{"formula": "hexagonal LiSrP", "sg": "P6̄m2", "xc": "QSGW", "calculated energy band gap [eV]": 1.93}
{"formula": "cubic Mo₆IrCu", "sg": "Pm3̄", "xc": "GGA-PBEsol", "VRH Poisson's ratio": 0.350, "v_L (polycrystal) [km s⁻¹]": 5.872, "v_t (polycrystal) [km s⁻¹]": 2.821, "Debye temperature derived from elastic moduli [K]": 385.3}
{"formula": "rhombohedral Pb₂Ge₂STe₃", "sg": "R3m", "xc": "DFT-LDA", "remark": "without LO-TO splitting", "ω_max(Γ) [cm⁻¹]": 204}
{"formula": "Cu2Au2Ag", "sg": "C2/c", "case": "-0.75% biaxial strain in the (001) plane", "xc": "HSE03", "atomic volume [Å^3/atom]": 15.4}
{"formula": "tetragonal SrNiAlGe₂", "sg": "I4mm", "xc": "HSE06 hybrid DFT", "atomic volume [Å^3/atom]": 19.1}
{"formula": "BaSrZn2SiGa", "sg": "P3m1", "xc": "r2SCAN+SOC", "remark": "doubtful: the average over energy may be far from the value at the Fermi level itself, and can even change the other way", "DOS near E_F (about ±0.2 eV) [states/eV per atom]": 0.525}
{"formula": "CrB-type NbB", "xc": "r2SCAN meta-GGA", "E_f [eV/atom]": -0.85}
{"formula": "tetragonal Mg₃RhAg₂", "sg": "P4/mmm", "xc": "GGA-PBEsol", "frequency of the lowest Γ-point optical mode (negative values denote imaginary frequencies) [cm⁻¹]": 79.28, "phonon-limited in-plane resistivity ρ_ab at 300 K [μΩ-cm]": 5.709, "phonon-induced electrical resistivity in the c direction at 300 K [μΩ-cm]": 5.080, "EPC constant λ": 0.180, "electron mean free path at 300 K [nm]": 23.46}
{"formula": "PbSr3S4", "sg": "P4/mmm", "xc": "GGA-PBEsol", "average electron effective mass [m₀]": 0.20}
{"formula": "NaScBi2O6", "sg": "R3", "xc": "r2SCAN meta-GGA", "calculated energy band gap [eV]": 1.12}
{"formula": "hcp Co", "sg": "P63/mmc", "xc": "r2SCAN meta-GGA", "atomic volume [Å^3/atom]": 10.6, "experiment": "volume = 11.08 Å³/atom (diffraction)"}
{"formula": "Y2VFeO2Se4", "sg": "C2/m", "xc": "r2SCAN meta-GGA", "remark": "doubtful: the cell isn't fully relaxed", "atomic volume [Å^3/atom]": 17.2}
{"formula": "orthorhombic BaSr₂CaS₄", "sg": "Cmmm", "xc": "r2SCAN+D4", "hole effective mass (harmonic mean over directions) [m₀]": 0.572}
{"formula": "monoclinic HfZr₂PtS₈", "sg": "C2/m", "xc": "r2SCAN meta-GGA", "frequency of the lowest Γ-point optical mode (negative values denote imaginary frequencies) [cm⁻¹]": -83.82}
{"formula": "In2AlGaS4", "sg": "C2", "xc": "r2SCAN meta-GGA", "calculated energy band gap [eV]": 0.88}
{"formula": "rhombohedral Ga₃InS₆", "sg": "R3", "xc": "GGA-PBEsol", "remark": "doubtful", "mean high-frequency relative permittivity": 10.74, "long-wavelength refractive index n_∞ averaged over polarisation directions": 3.277}